Simulation summary

formula & symmetry & case & theory & remark & result & measured \\
\hline
FeNb4Se8 & C2/m, #12 & two-dimensional (2D) nanosheet, 2 layers & LDA & doubtful & electronic DOS in a window of about ±0.2 eV centered on the Fermi energy 0.474 states/eV per atom & - \\
PtPdGeSi & Pmn2_1, #31 & - & PBE & doubtful: it includes the strain energy of another functional's geometry & mixing energy relative to Pd2GeSi and Pt2GeSi in the Pmn21 structure -18.93 meV/atom & - \\
Al4InLu3O12 & R3, #146 & - & PBEsol & - & me* 0.44 m_0 & - \\
VNb2Si6 & C222, #21 & - & PET-OMat-S (machine-learned potential) & - & bulk modulus K 171 GPa & - \\
GaAlAsSb & R3m & - & PBE & - & a 4.223 Å; lattice parameter c 20.75 Å; density 4.561 g/cm^3; mean nearest-neighbour distance 2.543 Å; minimum nearest-neighbour distance 2.497 Å & - \\
TaSiC2 & P3m1, #156 & In_Ta, 1 in 9 & PBEsol & - & electronic DOS in a window of about ±0.4 eV centered on the Fermi energy 0.306 states/eV per atom & - \\
alpha-InCuSe2 & - & (110) facet, 6.2 Å film & PBE+D4 & - & conduction band minimum below the vacuum level 4.28 eV & InCuSe2 (I-42d): electron affinity = 4.58 eV \\
MgMn6AlGa2As3 & P-6m2 & - & LAK & - & electronic DOS in a window of about ±0.4 eV centered on the Fermi energy 0.482 states/eV per atom; spin polarization P close to the Fermi level -11.18 %; highest spin moment of any atom 2.708 Bohr magnetons & - \\
CuPt-ordered Ga2PAs & - & (11-20) facet, 5.9 Å film & PBE & - & surface energy per unit area 0.68 J m⁻² & - \\
ZnHg4S5 & R3m, #160 & - & MACE-MPA-0 (machine-learned potential) & - & formation energy -0.25 eV per atom & - \\
CdMg7S4Te2Se2 & Pm, #6 & - & PET-MAD-S 1.6+D3(BJ) (machine-learned potential) & - & bulk modulus K 50 GPa & - \\
Sn2Mg2As3 & R3m, #160 & (11-20) facet, 8.1 Å film & PBE & - & VBM depth below vacuum 4.31 eV & - \\
ReWO6 & P4/mmm, #123 & vanadium-on-W substitution, 1 in 4 & r2SCAN & doubtful & electronic DOS in a window of about ±0.4 eV centered on the Fermi energy 0.155 states/eV per atom & - \\
WMoS3Te & Pmn21 & sheet, 2 layers & HSE06@PBE & - & calculated band gap 1.16 eV & - \\
WHfO4 & Cmmm, #65 & (010) facet, 10.4 Å film & MACE-MPA-0 (machine-learned potential) & - & surface energy per unit area 0.99 J m⁻² & - \\
CdBrI & P3m1, #156 & - & PBE+D3(BJ) & - & a 4.137 Å; lattice parameter c 6.509 Å; density 5.495 g/cm^3; mean nearest-neighbour distance 2.883 Å; mean spacing of neighbouring layers 6.509 Å & - \\
AlScO3 & R3c, #161 & - & LDA & - & mean atomic volume 9.5 Å^3/atom & AlScO3 (Pnma): volume = 9.30 Å³/atom (293 K, diffraction) \\
Al2CTe & - & (11-20) film, about 7 Å thick (on the ordered crystal's own axes), with S for the outermost Te & HSE06 & - & calculated band gap 1.82 eV & - \\
Sr & Im-3m & - & PBEsol & - & a 4.677 Å; density 2.844 g/cm^3; mean nearest-neighbour distance 4.050 Å; minimum nearest-neighbour distance 4.050 Å & a = 4.85 Å (γ (bcc), high-temperature phase), density = 2.52 g/cm³ (γ, bcc, high-temperature phase, actual measurement temperature unclear) \\
WTiO4 & P21/c & - & PBEsol & - & electronic DOS in a window of about ±0.4 eV centered on the Fermi energy 0.529 states/eV per atom & - \\
NbTaC & P3m1, #156 & vanadium-on-Nb substitution, 1 in 9 & r2SCAN & - & energy of substitution 0.38 eV & - \\
Ti2CaSrO6 & I-42m, #121 & - & PBEsol & - & mean atomic volume 11.4 Å^3/atom & - \\
Pb2ZrTiO6 & Amm2 & - & LDA & - & me* 0.31 m_0 & - \\
Hg2SeTe & R3m & - & PBEsol & - & a 4.481 Å; lattice parameter c 21.93 Å; density 7.937 g/cm^3; mean nearest-neighbour distance 2.700 Å; minimum nearest-neighbour distance 2.652 Å & - \\
CdI2-type MgI2 & - & two-dimensional (2D) nanosheet, 4 layers & PW91 & - & calculated Eg (direct) 3.877 eV & - \\
NbTaY2O8 & C2, #5 & P_O (site 2 of 4), 6.25% P & r2SCAN & - & a 7.261 Å; unit cell dimension b 11.25 Å; lattice parameter c 5.173 Å; mean distance between the dopant and the closest atom 2.403 Å; relative change in mean atomic volume 7.156 % & - \\
GaIn2Sb3 & Imm2, #44 & (100) facet, 9.0 Å film & HSE06 & - & conduction band minimum below the vacuum level 3.62 eV & - \\
Sn3Zn2Mg2GeO12 & R3, #146 & - & PBEsol & doubtful & harmonic mean of the directional hole effective masses 2.506 m_0 & - \\
Mg2TiSnO6 & R3 & neutral H interstitial, 40-atom cell & PBEsol & doubtful & net spin magnetic moment per cell 0.007 Bohr magnetons; highest spin moment of any atom 0.003 Bohr magnetons & - \\
SnSiO4 & P2_1, #4 & neutral Vac_O (site 2 of 4), 24-atom cell, from the pure elements & LAK & doubtful: it includes the strain energy of another functional's geometry & formation energy 3.91 eV & - \\
MgCdZn2O4 & P3m1 & (11-20) surface, 8.2 Å film & LDA & - & mean nearest-neighbour distance 1.933 Å; slab thickness between the outermost nuclei 7.225 Å; minimum nearest-neighbour distance 1.831 Å & - \\
W & Im-3m & (110) surface, 8.9 Å film & WC & doubtful: it includes the strain energy of another functional's geometry & surface energy per unit area 3.53 J m⁻² & W (Im-3m): mean surface energy = 2.9 J/m² (crystal-vapour) \\